Simulation summary

Zn₃Ga₂Si₃N₈ (No. 35) by DFT-HSE06 → computed widest gap in the density of states around EF 1.671 eV, computed HOMO-LUMO gap 1.671 eV
Mg₃Zn₃S₄Se₂ (No. 8), Al substitutional on Zn (site 1 of 3), x_Al = 11.1% by r2SCAN0 → computed widest gap in the density of states around EF 3.446 eV, largest local spin magnetic moment μ_spin 0.038 Bohr magnetons
ZnAu2F8 (P21/c), Cd substituting for Zn, 1 in 4 by N12 → computed widest gap in the density of states around EF 1.952 eV, computed HOMO-LUMO gap 1.952 eV
nickel(II) oxide (No. 166) by MGGAC → computed widest gap in the density of states around EF 2.890 eV, computed HOMO-LUMO gap 2.890 eV [lab value: band gap = 4.0 eV (powder, O K-edge x-ray emission and absorption)]
magnesium metagermanate ilmenite, As substitutional on Ge, 1 out of 8 by DD-r2SCANH → computed widest gap in the density of states around EF 3.586 eV, computed HOMO-LUMO gap 2.541 eV, cell spin magnetic moment 1 Bohr magnetons, largest local spin magnetic moment μ_spin 0.259 Bohr magnetons [lab value: undoped MgGeO3 (Pbca): optical gap = 5.68 eV (polycrystal, 295 K, diffuse reflectance)]
BaGaTaO₅ (No. 15), Pb substitutional on Ga, 1 out of 4 by DFT-r2SCAN → computed widest gap in the density of states around EF 1.917 eV, computed HOMO-LUMO gap 0.310 eV
Ga₄Al₄N₇P (No. 6), neutral antisite Al on the Ga sublattice (site 4 of 4), supercell size: 32 atoms by DFT-HSE06 → computed widest gap in the density of states around EF 0.813 eV, computed HOMO-LUMO gap 0.813 eV
ordered Mg₀.₂Cd₀.₈Te (No. 160), Bi substitutional on Te (site 4 of 5), 1 out of 20 by DFT-HSE06 (remark: doubtful) → computed widest gap in the density of states around EF 1.125 eV
TaNO (No. 12), Na substitutional on Ta (next to 4 N and 2 O), 1 out of 16 by r2SCANh (remark: doubtful: the cell isn't fully relaxed) → computed widest gap in the density of states around EF 2.158 eV, computed HOMO-LUMO gap 2.158 eV [lab value: undoped TaNO (C2/m): band gap = 2.03 eV (powder, optical)]
SrCaMnO₄ (No. 107) by DD-r2SCANH → computed widest gap in the density of states around EF 2.529 eV, computed HOMO-LUMO gap 2.529 eV, largest local spin magnetic moment μ_spin 2.653 Bohr magnetons
Cs₄Re₆Se₁₃ (No. 15), W substitutional on Re (site 2 of 3), 1 out of 12 by DFT-HSE06 → computed widest gap in the density of states around EF 1.801 eV, computed HOMO-LUMO gap 0.000 eV
CsAgSnCl6 (P312), neutral Xe interstitial, 27-atom cell by revM11 → computed widest gap in the density of states around EF 8.876 eV, computed HOMO-LUMO gap 8.876 eV
KZn₂BO₃Br₂ (No. 155) by OFR2 → computed widest gap in the density of states around EF 3.694 eV, computed HOMO-LUMO gap 3.694 eV [lab value: optical gap = 6.01 eV (UV absorption edge)]
rhombohedral perovskite BiAlO₃, Ir substitutional on Bi, x_Ir = 12.5% by DFT (LDA) → computed widest gap in the density of states around EF 1.824 eV, computed HOMO-LUMO gap 1.824 eV
LiLa₂O₃H (No. 71) by DFT-r2SCAN → computed widest gap in the density of states around EF 2.367 eV, computed HOMO-LUMO gap 2.367 eV
ordered Sn₀.₅Ge₀.₅O₂ (No. 47), Bi substitutional on Ge (site 1 of 2), 1 out of 8 by DFT-HSE06 → computed widest gap in the density of states around EF 1.626 eV, computed HOMO-LUMO gap 0.000 eV